Calculated properties

Compound; Space group; System; lab value; Method; Remark; Result
MgS2; P63/mmc; -; -; rSCAN; -; atomic volume 20 Å3/atom
orthorhombic Ag2MnVF7; Imma; -; -; PBE+U; -; atomic volume 15 Å3/atom
baddeleyite-type HfO2; -; (010) in-plane biaxial strain of -0.5%; unstrained HfO2 (monoclinic, P21/c): band gap 6.0 eV (approximate); HSE06@PBE; -; calculated bandgap 5.9 eV
cubic TiSiO4; F-43m; -; -; PBE; without LO-TO splitting; highest Γ-point phonon frequency 1053 cm^-1
tetragonal GeO2; -; (001) in-plane biaxial strain of -0.5%; unstrained GeO2 (P42/mnm): volume 9.21 Å³/atom (diffraction); rigid-ion Morse (force field); -; atomic volume 9 Å3/atom
hexagonal ZnSe; P63mc; keeping the ZnS lattice; unstrained ZnSe (sphalerite, F-43m): band gap 2.58 eV (at Γ); PBEsol; -; calculated Eg (direct) 1.890 eV
MoWS4; P-6m2; -1% biaxial strain in the (0001) plane; unstrained MoWS4 (alloy, P63/mmc): smallest direct gap 1.92 eV (80 K, reflectance); HSE06; -; calculated Eg (direct) 2.153 eV
orthorhombic CdHg2Se3; C222; -; -; Stillinger-Weber (force field); -; "polycrystalline shear modulus in the Voigt-Reuss-Hill approximation 22.54 GPa; Hill-averaged Young's modulus 59.11 GPa"
rhombohedral NaBiO2; R-3m; -; -; PBEsol; -; hole effective mass mh* harmonically averaged over directions 2.623 m_0
wurtzite InSb; -; -; -; PBE+D3; -; wavenumber of the lowest-lying optical phonon at the Brillouin zone centre (negative if imaginary) 28.50 cm^-1
monoclinic ordered Ge0.5Si0.5SSe; C2; C2 configuration, 50% heteroatomic pairs; -; PET-OMAD-S (machine-learned potential); -; formation enthalpy -0.4 eV/atom
Bi2FeAlO6; C2/m; -; -; PBEsol; doubtful; maximum site-projected spin moment 2.233 μB
CaAl2Si2-type BaCd2As2; P-3m1; -; a = 4.492, c = 7.689 Å (powder X-ray diffraction); PBE; -; "lattice parameter a 4.590 angstrom; unit-cell parameter c 7.755 angstrom; crystal density 6.009 g/cm³; mean NN distance 2.892 angstrom"
cubic perovskite GeTiO3; -; -; -; SevenNet-0 (machine-learned potential); -; wavenumber of the lowest-lying optical phonon at the Brillouin zone centre (negative if imaginary) -308.2 cm^-1
rhombohedral Li2HfWO6; R3; uniaxially strained by -1.5% along [0001]; -; PW91; -; hole effective mass mh* harmonically averaged over directions 2.518 m_0
hexagonal HfVN2; P-6m2; -; -; LDA; -; atomic volume 10 Å3/atom
In3GaPSb2As; Pmm2; -1% uniaxial strain along [001]; -; PBEsol+SOC; -; calculated bandgap 0.0 eV
rhombohedral PdFe; R-3m; -; -; EAM (force field); -; "second-order elastic constant C44 46.00 GPa; Poisson's ratio (Voigt–Reuss–Hill average) 0.361; polycrystalline longitudinal elastic wave velocity vl 4.888 km s⁻¹; transverse elastic wave velocity in the polycrystal 2.282 km s⁻¹; ΘD (elastic) 323.1 K"
PtCu3Al8; C222; -; -; PBEsol; -; "lattice parameter a 4.907 angstrom; cell parameter along the b axis 8.483 angstrom; unit-cell parameter c 8.593 angstrom; crystal density 5.585 g/cm³; mean NN distance 2.532 angstrom; shortest Cu–neighbor distance in the first coordination shell 2.454 angstrom"
PbGe2SiO8; Imm2; at 4 GPa; -; rev-vdW-DF2; -; calculated bandgap 1.3 eV
rhombohedral Cs2HfBr3I3; R3m; -; -; PBEsol; -; calculated Eg (direct) 2.358 eV
trigonal NbSbBr; P3m1; (0001) in-plane biaxial strain of +0.5%; -; PBE+D3(BJ); -; atomic volume 23 Å3/atom
trigonal Li2ThN2; P-3; P = 9 GPa; -; PBEsol; -; "wavenumber of the lowest-lying optical phonon at the Brillouin zone centre (negative if imaginary) 21.52 cm^-1; mean clamped-ion dielectric constant 7.229; mean long-wavelength refractive index 2.689; optical birefringence (extraordinary minus ordinary) -0.389"
orthorhombic ordered In0.25Ga0.75N; Amm2; -; -; PBE; -; atomic volume 13 Å3/atom